formula	symmetry	system	functional	remark	volume [Å³/atom]	observed
cubic Cd2PtLi	Fm-3m	-	SCAN	-	17	-
trigonal AuSbTe2	P3m1	-	DFT-PBEsol	-	35	-
rhombohedral Ge2C3	R3m	-	GFN1-xTB (tight binding)	doubtful: it relaxed to a cell whose proportions differ from the given one's by over 8%	11	-
FePtSb	P-62m	-	MACE-MPA-0 (machine-learned potential)	-	17	-
cubic GaMn3N	Pm-3m	alternating spin-up and spin-down (111) planes	DFT-PBE	-	11	GaMn3N (Pm-3m): volume = 11.85 Å³/atom (diffraction)
CdCuO2	P4/mmm	-	DFT-PBE	-	12	-
tetragonal Bi2O2S	I4/mmm	-	r2SCAN+D4	-	18	-
monoclinic Al4N2PAs	Pm	-	PET-OMat-S (machine-learned potential)	-	16	-
tetragonal PbHgNa2Li4	P4/mmm	(001)-plane biaxial strain: -0.8%	PET-OMAD-S (machine-learned potential)	-	20	-
orthorhombic CSi3O8	Fmm2	-	SevenNet-l3i5 (machine-learned potential)	-	16	-
rhombohedral ZnGeN2	R3m	pressurized to 2.5 GPa	PET-OMat-S (machine-learned potential)	-	12	ZnGeN2 (Pna21) at ambient pressure: volume = 11.40 Å³/atom (diffraction)
rock-salt SnTe	-	-	DFT (LDA)	-	30	volume = 31.55 Å³/atom (diffraction)
TaRePb2Si2	C2/m	-	DFT-PBEsol	-	18	-
FeB-type NiY	Pnma	-	DFT-PBEsol	-	19	volume = 20.34 Å³/atom (diffraction)
orthorhombic GeSi2C2Sn	Imm2	-	DFT-PBEsol	-	15	-
monoclinic Al4Pt3	C2/m	-	DFT-PBEsol	-	17	-